Computed values

Task: estimate the GGA-PBE result for Co3Fe2Pt (Cmmm) (biaxial ε_∥ = -1%, (001) plane).
Answer: distance from Co to its farthest first-shell neighbor 2.998 angstrom and lattice strain Δd/d_0 of the (001) planes 1.469 %

Q: What does r²SCAN give for CGeNi (F-43m)?
A: The formation energy per atom is 1.11 eV atom⁻¹.

Q: What does HSE06@PBE give for GeO4Zr (Cmmm)?
A: The calculated bandgap is 3.07 eV.

Task: estimate the GGA-PBE result for AgCu2Pd3Sn2 (Pm) (biaxial ε_∥ = +1.6%, (001) plane) (remark: doubtful).
Answer: distance from copper to the closest atom in its first coordination shell 2.730 angstrom

Task: estimate the r²SCAN result for Ge2Sb2Se5 (Cm).
Answer: mean distance between the Se site and its first-shell neighbors 2.889 angstrom

As measured, TiN (Fm-3m) has a formation enthalpy of -337.6 kJ/mol (298.15 K).
Task: estimate the LDA result for titanium nitride (P6_3/mmc).
Answer: formation energy per atom -2.32 eV atom⁻¹

Q: What does GGA-PBEsol give for AsInNi6 (P4/mmm)?
A: The volume is 11.8 A^3/atom.

Task: estimate the GGA-PBEsol result for Al2BiLaO6 (I-42m) (-1.5% [001] uniaxial strain, lateral dimensions fixed).
Answer: calculated minimum direct band gap 2.590 eV

Task: estimate the r²SCAN result for PtAs2 (Pa-3).
Answer: lowest Γ-point phonon frequency excluding acoustic modes (imaginary reported as negative) 106.3 cm-1

Experiment gives ScNbO4 (monoclinic wolframite-type, P2/c) at ambient pressure a band gap of 4.8 eV (powder, UV-vis diffuse reflectance).
Task: estimate the GW (G0W0 from PBE) result for scandium niobate (P-4m2) (pressurized to 3 GPa).
Answer: calculated minimum direct band gap 3.254 eV

Q: What does Tersoff (force field) give for GeSi2 (I-4m2) (uniaxial [001] strain of +1%)?
A: The lowest Γ-point phonon frequency excluding acoustic modes (imaginary reported as negative) is 150.4 cm-1.

Q: What does SevenNet-l3i5 (machine-learned potential) give for ZrMoN2 (R-3m)?
A: The lowest Γ-point phonon frequency excluding acoustic modes (imaginary reported as negative) is -182.2 cm-1.